Computed values

crystal, space group, case, functional, remark, result, expt.
IrCu3Al8, C222, "Zn substituting for Al (next to 11 Al, 2 Cu and 2 Ir), 3.12% Zn", GGA-PBE, -, density of states within about 0.4 eV of the Fermi energy 0.386 states/eV per atom, -
Ba₂SrTiMoO₈, "R3m, rhombohedral", -, GGA-PBEsol, doubtful: the cell and its end members may not have kept one structure, ΔE_mix vs. R3m Ba₃TiMoO₈ and R3m Sr₃TiMoO₈ 13.89 meV atom⁻¹, -
α-germanium nitride, -, "neutral missing N atom (v(N)) (site 2 of 4), 28-atom cell", GGA-PBE, "doubtful: the moment doesn't fit the electron count, so bands are partly filled on this k-mesh", total spin moment per cell 0.551 μ_B; largest atomic spin magnetic moment 0.069 μ_B, -
TiVO₄, "P4̄2₁m, tetragonal", -, SevenNet-l3i5 (machine-learned potential), -, bulk modulus B 219 GPa, -
rutile vanadium dioxide, -, -, GGA-PBE, -, density of states within about 0.2 eV of the Fermi energy 0.513 states/eV per atom; spin polarisation of the electronic states near the Fermi level 96.60 %; largest atomic spin magnetic moment 1.051 μ_B, -
ordered AlP₀.₇₅As₀.₂₅, "Amm2, orthorhombic", -, AM05, -, theoretical largest Eg near the Fermi energy 1.201 eV; theoretical energy gap between occupied and unoccupied states 1.201 eV, -
ordered GaP₀.₄As₀.₆, "R3m, rhombohedral", -, DFT-LDA, -, theoretical minimum direct band gap 0.333 eV, "GaP0.4As0.6 (alloy, F-43m): band gap 1.91 eV (300 K)"
ReSTe, "I4̄m2, tetragonal", "neutral missing Te atom (v(Te)), 24-atom cell, from the pure elements", GGA-PBEsol, doubtful: it includes the strain energy of another functional's geometry, ΔEf 2.58 eV, -
β-TaNO, -, "N-site C (C(N)), 1 in 8", GGA-PBEsol, -, total spin moment per cell 1 μ_B; largest atomic spin magnetic moment 0.426 μ_B, -
VTeSe, -, sheet, DFT-LDA, doubtful, E_vac − EF 5.09 eV, -
ZnSiBi2, I-42d, -, r2SCAN+SOC, -, density of states within about 0.4 eV of the Fermi energy 0.086 states/eV per atom, -
fcc nickel(1 1 1) slab, -, 6.1 Å film, GGA-PBE, -, E_vac − EF 5.03 eV, "work function 5.35 eV (fcc, single crystal, (111) face, photoemission)"
MgBe3O4, Cm, "(010) surface, 7.1 Å film", GGA-PBE, -, ionization energy 5.79 eV, -
germanium (Ge), "Ia3̄, cubic", "Si on a lattice site (Si(Ge)), 1 in 32", PET-OMAD-S (machine-learned potential), -, substitutional energy 0.17 eV, -
Si₂CGe(112̄0) slab, "P3m1, trigonal", 3.5 Å film, PET-OMAD-S (machine-learned potential), -, surface energy 0.62 J m-2, -
ordered Hf₀.₅Ti₀.₅S₂, "P2/m, monoclinic", "2D form, 3 layers", PET-OMat-S+D3(BJ) (machine-learned potential), -, energy of cleavage 0.47 J m-2, -
PtPdSi2, Pmn21, "(010) surface, 16.6 Å film", DFT-LDA, -, E_vac − EF 5.14 eV, -
willemite-II silicon nitride, "I4̄3d, cubic", -, TPSS, -, theoretical largest Eg near the Fermi energy 4.156 eV; theoretical energy gap between occupied and unoccupied states 4.156 eV, Si3N4 (amorphous): band gap 5.0 eV (stoichiometric)
ordered MoSSe₀.₅Te₀.₅, "Pm, monoclinic", "2D form, 1 layer", GGA-PBE, doubtful, electron effective mass 1.09 m_e, -
W, Im-3m, "(111) surface, 3.6 Å film", EAM (force field), -, surface energy 3.25 J m-2, W (Im-3m): mean surface energy 2.8 J/m² (solid-vapor surface)
HfZr3Se8, P-3m1, "sheet, 3 layers", HSE06@PBE, -, theoretical minimum direct band gap 1.054 eV, -
ordered Zn₀.₂₅Hg₀.₂₅Cd₀.₅Te, "C2, monoclinic", -, GGA-PBEsol, -, mean atomic volume 32.6 Å³/atom, -
zirconium silicate (ZrSiO₄), "Pmc2₁, orthorhombic", -, GGA-PBEsol, -, "orientationally averaged electronic relative permittivity εr,∞ 2.879; n∞ (orientational average) 1.697", "ZrSiO4 (phase not stated): electronic permittivity 3.8 (from refractive index squared); ZrSiO4 (zircon, I41/amd): refractive index 1.95 (average)"
Ti2CN, R-3m, "(11-20) surface, 9.0 Å film", DFT-LDA, doubtful: it includes the strain energy of another functional's geometry, surface energy 3.85 J m-2, -